Calculated properties

tetragonal Ag2RaSiS4 (space group I-42m, No. 121) / r²SCAN / hole eff. mass (directional harmonic avg.): 0.584 m_0
orthorhombic Ni3S (space group Cmcm, No. 63), +4.5% (001) biaxial strain, out-of-plane dimension fixed / PBEsol / minimum optical phonon frequency ω_min at the Γ point (imaginary modes negative): 78.41 cm^-1
Sr2ZnWO6 (space group I4/m) / HISS+SOC / calculated min. direct gap: 5.569 eV
tetragonal K2SrSnTe4 (space group I-42m, No. 121) / HSE06 / calculated bandgap energy: 1.74 eV
cubic CdO (space group Pm-3m, No. 221) / TPSS (remark: doubtful: it includes the strain energy of another functional's geometry) / energy difference ΔE with respect to the wurtzite phase: 286.0 meV/atom
WCuNi2 (space group I-4m2) / PET-OMat-S (machine-learned potential) / average volume per atom: 12.2 Å³ per atom
monoclinic SnPbGe4S2Te4 (space group Cm, No. 8) / MACE-MPA-0 (machine-learned potential) / average volume per atom: 28.2 Å³ per atom
tetragonal Ta2Pd (space group P4/nmm, No. 129) / vdW-DF-cx / DOS near EF (about ±0.2 eV): 0.818 states/eV per atom
tetragonal MgNbPt2 (space group P4/mmm, No. 123) / r²SCAN / DOS near EF (about ±0.2 eV): 0.371 states/eV per atom / average Fermi velocity: 6.230 10⁵ m/s / free-carrier plasma energy averaged over all directions: 5.542 eV / ħω_p,ab: 5.506 eV / bare c-axis plasma frequency ωp,c: 5.613 eV / mean ρ0 × λ over crystal directions: 12.86 10⁻¹⁶ Ω m²
AgGaCl3Br (space group P1), +1% uniaxial strain along [100] / HISS / calculated bandgap energy: 5.40 eV
hexagonal CoAl (space group P6/mmm, No. 191) / r2SCAN+SOC / DOS near EF (about ±0.2 eV): 0.772 states/eV per atom / maximum spin magnetic moment on a single atom: 1.404 μ_B / maximum magnitude of the site-projected orbital moment: 0.058 μ_B
RbClF6 (space group R-3m), on the lattice of RbBrF6 / r2SCAN0 / calculated bandgap energy: 5.42 eV
CsHS (space group R3m) / r²SCAN / lattice parameter a: 5.530 Å / c lattice constant: 10.57 Å / density: 2.952 g/cm^3 / average nearest-neighbor distance ⟨dNN⟩: 1.970 Å / avg. distance from Cs to its 3 NNs: 3.222 Å
HfGaSi (space group Imma) / PBEsol (remark: without LO-TO splitting) / highest Γ-point phonon frequency: 386 cm^-1
ReTe2 (space group P63/mmc) / rVV10 / ΔHf: 0.26 eV per atom
ZnCd2HgS3Se (space group Pm) / r²SCAN / ΔHf: -0.68 eV per atom
rhombohedral In4PBiSb2 (space group R3m, No. 160) / PET-OMAD-S (machine-learned potential) / Voigt–Reuss–Hill shear modulus: 19.47 GPa / Young's modulus E in the Hill approximation: 50.68 GPa / elastic constant C11: 70.20 GPa / elastic constant C12: 27.67 GPa / elastic constant C13: 26.10 GPa / elastic constant C33: 82.98 GPa
orthorhombic Cs2La2ZnCdSe6 (space group Amm2, No. 38) / r²SCAN / average volume per atom: 34.0 Å³ per atom
Heusler Co2MnGa / HSE06 (remark: doubtful) / minimum optical phonon frequency ω_min at the Γ point (imaginary modes negative): 180.0 cm^-1
V9TiRe2 (space group Cmmm) / PET-OMat-S (machine-learned potential) / ΔHf: -0.15 eV per atom
triclinic Co3Nb2O8 (space group P-1, No. 2) / SevenNet-l3i5 (machine-learned potential) / compression modulus: 125 GPa
tetragonal Fe2P (space group I4/mcm, No. 140) / r²SCAN / average volume per atom: 11.2 Å³ per atom; vs lab value: Fe2P (P-62m): volume = 11.46 Å³/atom (diffraction)
orthorhombic CsCuClBr (space group Cmcm, No. 63) / PBEsol / average ε∞: 3.864 / directionally averaged long-wavelength refractive index: 1.966
tetragonal La4Pb3SiO4 (space group I4mm, No. 107) / r²SCAN / ΔHf: -2.26 eV per atom